DFT results

crystal; symmetry; system; method; result; experiment
anatase HfO₂; I4₁/amd, no. 141; -1% biaxial strain in the (001) plane; PBE0@PBE; calculated minimum direct band gap 7.361 eV; unstrained HfO2 (monoclinic, P21/c): smallest direct gap 5.61 eV (powder, 300 K, diffuse reflectance)
Zr₂CN; R3̄m, no. 166; +3% biaxial strain in the (0001) plane; PET-OMat-S (machine-learned potential); "E(ε) − E(0) 31.24 meV per atom; average in-plane stress (tensile positive) 12.86 GPa"; -